DFT results

When Al (Fm-3m) is calculated with revPBE+D3, the isotropic modulus of rigidity is 45.1 GPa, the Young's modulus of a randomly oriented polycrystal is 117 GPa, the polycrystalline Poisson's ratio ν is 0.294, the single-crystal elastic constant C11 is 146 GPa, the single-crystal elastic constant C12 is 69.1 GPa and the single-crystal elastic constant C13 is 69.1 GPa. Measurements on it find a shear modulus of 25 GPa, a Young's modulus of 70.3 GPa (isotropic), a Poisson's ratio of 0.34 (pure, soft), a C11 of 108 GPa (fcc) and a C12 of 62 GPa (fcc, single crystal, 298 K).

When chalcopyrite CuGaS2 (I-42d) is calculated with HSEsol, the highest Γ-point phonon frequency including LO-TO splitting is 406 cm-1.

When cotunnite (PbCl2) (Pnma) is calculated with rVV10, the formation energy per atom is -1.39 eV per atom. When it is measured, the formation enthalpy is -359.5 kJ/mol (at 298 K).

We ran B3LYP on scheelite-type BaMoO4 (I41/a) and found that its highest Γ-point phonon frequency including LO-TO splitting is 913 cm-1.